BaSrSi2O6 [P21] was studied in DFT-r2SCAN, where its shear modulus equals 33 GPa and its elastic modulus (E) equals 84 GPa.
Within DFT-PBE, rhombohedral Li3SiF7 [R3, No. 146] is found to have a calculated density of 2.46 g/cc, a decomposition energy (negative if stable) of 38 meV atom⁻¹ and a crystal binding energy relative to isolated atoms of 4.64 eV atom⁻¹.
tetragonal ThTi2Ge2C [P4/mmm, No. 123] was studied in DFT-r2SCAN, where its mean atomic volume equals 17.0 Å³/atom.
MoO2Cl2 [Cmc21] was studied in r²SCAN+rVV10, where its shear modulus equals 15 GPa and its elastic modulus (E) equals 35 GPa.
tetragonal K9Mn2As2F7 [I4/mmm, No. 139] was studied in DFT-r2SCAN, where its E_f equals -2.21 eV atom⁻¹.
BaLaScO4 [I4mm] was studied in DFT-PBE, where its computed band gap equals 3.02 eV.
hexagonal FeVN2 [P63/mmc, No. 194] was studied in DFT-r2SCAN, where its bulk modulus B equals 203 GPa.
Within DD-r²SCANH with spin-orbit coupling, trigonal Cs3TlV2O6F2 [P-3m1, No. 164] is found to have an Eg^dir − Eg (DD-r2SCANH) of 0.00 eV.
Within DD-RSH-CAM with spin-orbit coupling, cubic SrF2 is found to have a computed band gap of 13.09 eV.
tetragonal BaLa2S4 [I-42d, No. 122] was studied in DFT-r2SCAN, where its E_f equals -2.50 eV atom⁻¹.
tetragonal RbGa3 [I-4m2, No. 119] was studied in DFT-PBE, where its mean atomic volume equals 26.0 Å³/atom.
alpha-MgPd3 [I4/mmm] was studied in DFT-r2SCAN, where its calculated density equals 9.39 g/cc, its decomposition energy (negative if stable) equals -9 meV atom⁻¹, its crystal binding energy relative to isolated atoms equals 3.97 eV atom⁻¹ and its density of states at the Fermi level equals 0.94 per eV per atom.
Within r²SCAN+rVV10, KNaSi8 [P2/m] is found to have a bulk modulus B of 33 GPa.
trirutile V2WO6 was studied in r²SCAN+U, where its largest local moment equals 1.51 Bohr magnetons, its μ0M equals 0.00 T and its FM stabilisation energy against the most favourable competing order equals -20 meV per magnetic atom. When V2WO6 (P42/mnm) is measured, the ordered moment is 0.9 μB (for V, neutron powder diffraction).
tetragonal LaTiGe [P4/nmm, No. 129] was studied in DFT-r2SCAN, where its E_f equals -0.73 eV atom⁻¹.
tetragonal ZnGa2GeN4 [I-4, No. 82] was studied in r²SCANh, where its computed band gap equals 2.75 eV. As measured, ZnGa2GeN4 (alloy, P63mc) has a band gap of 3.02 eV.
monoclinic Tl2Hg3Te4 [C2/c, No. 15] was studied in DFT-r2SCAN, where its E_f equals -0.26 eV atom⁻¹.
Within r²SCAN+D4, rhombohedral P2Br3Cl4 [R3, No. 146] is found to have a mean atomic volume of 31.2 Å³/atom.
Within PBEsol+U+V, CrV2SbO8 [C2/m] (element: V) is found to have a mean U_LR of 6.88 eV, a mean linear-response V (metal–ligand) of 1.36 eV and a d-state share of the valence band edge calculated with PBEsol+U+V of 12 %.
Within DFT-r2SCAN, rhombohedral CoPd2Te2 [R-3m, No. 166] is found to have a calculated density of 7.95 g/cc, a decomposition energy (negative if stable) of 149 meV atom⁻¹, a crystal binding energy relative to isolated atoms of 3.64 eV atom⁻¹ and a density of states at the Fermi level of 0.54 per eV per atom.
cubic Ac2FeAlO6 [Fm-3m, No. 225] was studied in r²SCAN+U, where its computed band gap equals 2.57 eV.
Within DFT-PBE, CsCl-type TiOs is found to have a shear modulus of 133.4 GPa and an elastic modulus (E) of 339 GPa.
Within r²SCAN+rVV10, LuAcS3 [Pnma] is found to have a calculated density of 6.99 g/cc and a crystal binding energy relative to isolated atoms of 6.01 eV atom⁻¹.
tetragonal La2Pt2InH2 [P4/mbm, No. 127] was studied in DFT-r2SCAN, where its mean atomic volume equals 18.8 Å³/atom.
Within DFT-r2SCAN, rhombohedral MgCrN2 [R-3m, No. 166] is found to have an E_f of -0.84 eV atom⁻¹.
Within DFT-PBE, orthorhombic DyNiC2 [Amm2, No. 38] is found to have an E_f of -0.34 eV atom⁻¹.
inverse spinel NiFe2O4 [Imma, No. 74] was studied in DFT-r2SCAN, where its E_f equals -1.58 eV atom⁻¹. As measured, NiFe2O4 (Fd-3m) has a formation enthalpy of -1084 kJ/mol (298 K).
triclinic Tm4SeS5 [P1, No. 1] was studied in DFT-r2SCAN, where its mean atomic volume equals 25.6 Å³/atom.
CuCo2O4 [I41/amd] was studied in DFT-r2SCAN, where its largest local moment equals 0.52 Bohr magnetons and its μ0M equals 0.00 T.
Within r²SCANh, LiAsO3 [Pnma] is found to have a computed band gap of 4.31 eV.
Zr15O2 [P-3] was studied in DFT-PBEsol, where its E_f equals -0.67 eV atom⁻¹.
CoSnF8 [P-1] was studied in r²SCAN+U, where its calculated density equals 4.10 g/cc and its decomposition energy (negative if stable) equals 22 meV atom⁻¹.